Computed values

| crystal | symmetry | system | theory | result | expt. |
|---|---|---|---|---|---|
| Si₂P₄O₃F₂ | P2₁, No. 4 | - | r²SCAN+rVV10 with independent particles and HSE06's gap | electronic contribution to the relative permittivity at the independent-particle level 5.65; polarization anisotropy of the absorption onset 1.58 eV; photovoltaic efficiency limit for an absorber thickness of 500 nm 30.0 %; α(589 nm) 5.27 per μm | - |
| Ba₁₅Be₄O₁₂Te₇ | P3̄m1, No. 164 | - | r²SCAN with independent particles and HSE06's gap | electronic contribution to the relative permittivity at the independent-particle level 4.32; polarization anisotropy of the absorption onset 0.03 eV; photovoltaic efficiency limit for an absorber thickness of 500 nm 24.2 %; α(589 nm) 2.86 per μm | - |
| BaGeTeS | Pmn2₁, No. 31 | - | an independent-particle absorption spectrum (r²SCAN, shifted to HSE06's gap) | electronic contribution to the relative permittivity at the independent-particle level 10.69; IPA birefringence Δn(0) in the static limit 0.388; zero-frequency IPA refractive index n(0) 3.27; polarization anisotropy of the absorption onset 0.44 eV; calculated energy of the absorption threshold above the fundamental gap 0.08 eV | - |
| Na2AgAs | Cmcm | - | an independent-particle absorption spectrum (r²SCAN, shifted to HSE06's gap) | electronic contribution to the relative permittivity at the independent-particle level 9.65; IPA birefringence Δn(0) in the static limit 0.772; zero-frequency IPA refractive index n(0) 3.11; polarization anisotropy of the absorption onset 0.64 eV; calculated energy of the absorption threshold above the fundamental gap 0.30 eV | - |
| AsTeI | P3m1, No. 156 | gap: HSE06, wavelength: 589, thickness: 500 | r²SCAN+rVV10 with independent particles and HSE06's gap | electronic contribution to the relative permittivity at the independent-particle level 15.95 | - |
| Sn₂NBr | C2/c, No. 15 | - | r²SCAN with independent particles and optB86b-vdW's gap | electronic contribution to the relative permittivity at the independent-particle level 9.00; polarization anisotropy of the absorption onset 0.30 eV | - |
| BaMgSbH | P4/nmm, No. 129 | - | r²SCAN with independent particles and r²SCAN's gap | electronic contribution to the relative permittivity at the independent-particle level 8.10; polarization anisotropy of the absorption onset 0.51 eV | - |
| HfSnTe₄ | Pmn2₁, No. 31 | - | r²SCAN+rVV10 with independent particles and r²SCAN+rVV10's gap | electronic contribution to the relative permittivity at the independent-particle level 12.70; polarization anisotropy of the absorption onset 0.14 eV | - |
| NbOBr2 | P-1 | gap: HSE06, wavelength: 473, thickness: 500 | r²SCAN+D4 with independent particles and HSE06's gap | electronic contribution to the relative permittivity at the independent-particle level 5.53 | - |
| KNaBe₂F₆ | P1, No. 1 | gap: HSE06, wavelength: 589, thickness: 500 | r²SCAN+rVV10 with independent particles and HSE06's gap | electronic contribution to the relative permittivity at the independent-particle level 1.73 | - |
| Sb₂SiS₃F₄ | C2, No. 5 | - | r²SCAN+rVV10 with independent particles and HSE06's gap | electronic contribution to the relative permittivity at the independent-particle level 4.17; Abbe value 11.2; polarization anisotropy of the absorption onset 0.12 eV; photovoltaic efficiency limit for an absorber thickness of 500 nm 2.6 %; α(589 nm) 0.00 per μm | - |
| stannous sulfide | P2₁3, No. 198 | gap: own, wavelength: 589, thickness: 500 | r²SCAN with independent particles and r²SCAN's gap | electronic contribution to the relative permittivity at the independent-particle level 9.21 | SnS (Pnma): electronic permittivity 19 (single crystal, along b, 300 K, oscillator fit to polarised far-infrared reflectivity) |